Calculated properties

HSE06 hybrid DFT gives Ge$_{3}$SiC$_{4}$ [Cm] a calculated E$_{gap}$ of 0.46 eV.

PBEsol+DMFT gives InGa$_{3}$V$_{4}$O$_{16}$ [C2] a calculated E$_{gap}$ of 2.48 eV.

HSE12 predicts that the (11-20) facet of Mg$_{2}$Cd$_{3}$SeTe$_{4}$ [R3m] (9.0 Å film) has a calculated E$_{gap}$ of 2.73 eV.

DFT-LDA gives Ga3AlSbAs3 [Amm2] a calculated E$_{gap}$ of 0.00 eV.

rVV10 gives Sn$_{2}$PtS$_{4}$Se$_{2}$ [Cm] (remark: doubtful: it relaxed to a cell whose proportions differ from the given one's by over 8%) a calculated E$_{gap}$ of 0.69 eV.

HISS gives the (100) surface of NaAgIn2Te4 [I-42m] (16.0 Å film) a calculated E$_{gap}$ of 1.19 eV.

HSE06 hybrid DFT gives FePdTe4 [P2/m] a calculated E$_{gap}$ of 0.00 eV.

TASK predicts that a film, in (0001) orientation, of Ba$_{2}$NiF$_{6}$ (about 9 Å thick (on the ordered crystal's own axes)) has a calculated E$_{gap}$ of 3.17 eV.

HSE03 predicts that the (11-20) facet of KPbBi [P6$_{3}$mc] (9.3 Å film) has a calculated E$_{gap}$ of 0.00 eV.

HSE06 hybrid DFT gives MgLaAg [P-62m] a calculated E$_{gap}$ of 0.00 eV.

optPBE-vdW predicts that TiTa$_{2}$W$_{4}$ [C2/m] has a calculated E$_{gap}$ of 0.00 eV.

HISS+SOC predicts that the (001) facet of Y$_{3}$Au$_{4}$Ga$_{2}$ [C2/m] (7.7 Å film) has a calculated E$_{gap}$ of 0.00 eV.

As measured, bulk NbNi2Al (Fm-3m) has a band gap of 0 eV (a metal, no gap). optB88-vdW predicts that the (110) facet of NbNi$_{2}$Al [P4/mmm] (13.7 Å film) has a calculated E$_{gap}$ of 0.00 eV.

HISS predicts that the (010) surface of In4AlP2Sb3 [Cm] (6.5 Å film) has a calculated E$_{gap}$ of 1.02 eV.

BEEF-vdW predicts that Ti$_{4}$Fe$_{3}$Pd [P4/mmm] has a calculated E$_{gap}$ of 0.00 eV.

HSE06 hybrid DFT predicts that MnFe$_{4}$PtNi$_{4}$ [P4mm] has a calculated E$_{gap}$ of 0.00 eV.

BEEF-vdW predicts that the (010) surface of Fe4Co [Fmmm] (7.9 Å film) has a calculated E$_{gap}$ of 0.00 eV.

DFT (PBEsol) gives CsCaSbBr$_{6}$ [P312] a calculated E$_{gap}$ of 3.08 eV.

HSE06 hybrid DFT gives the (10-11) facet of RhPt [R-3m] (7.0 Å film) a calculated E$_{gap}$ of 0.00 eV.

HSE06 hybrid DFT gives the (10-10) facet of Mg$_{3}$Ru$_{2}$PtSn$_{3}$ [P-62m] (19.4 Å film) a calculated E$_{gap}$ of 0.00 eV.

r2SCAN meta-GGA predicts that the (110) surface of Ca5Zn4Ga [P4/mmm] (10.2 Å film) has a calculated E$_{gap}$ of 0.00 eV.

WC predicts that the (11-20) surface of Mg2Zn3Se4Te [R3m] (4.1 Å film) has a calculated E$_{gap}$ of 2.83 eV.

HSE12 gives the (110) facet of Fr$_{5}$Br$_{2}$I$_{3}$ [C2/m] (10.1 Å film) a calculated E$_{gap}$ of 4.53 eV.

optPBE-vdW predicts that Sb$_{4}$CuNiC$_{2}$S$_{4}$ [Cm] has a calculated E$_{gap}$ of 0.00 eV.

HSE06 hybrid DFT predicts that the (110) surface of BaSrSi [F-43m] (5.5 Å film) has a calculated E$_{gap}$ of 0.50 eV.

HSE06 hybrid DFT gives Y$_{3}$Sc$_{2}$InN$_{6}$ [C2/m] a calculated E$_{gap}$ of 1.67 eV.

PBEsol+DMFT predicts that CaRuAsF [P4/nmm] has a calculated E$_{gap}$ of 0.00 eV.

HSE06 hybrid DFT predicts that ScTi3 [Pmmn] has a calculated E$_{gap}$ of 0.00 eV.

DFT (PBEsol) gives the (110) facet of Sc$_{3}$AuAl$_{2}$ [P4/mmm] (12.0 Å film) a calculated E$_{gap}$ of 0.00 eV.

r2SCAN meta-GGA predicts that Ni$_{4}$Cu$_{2}$Ag$_{2}$In$_{3}$Sn [Imm2] has a calculated E$_{gap}$ of 0.00 eV.

rMS-RPBEl gives the (11-20) facet of Y$_{3}$Sc$_{2}$ [R-3m] (3.4 Å film) a calculated E$_{gap}$ of 0.00 eV.

r2SCAN meta-GGA predicts that BaLaS$_{2}$F [P4/nmm] has a calculated E$_{gap}$ of 0.86 eV.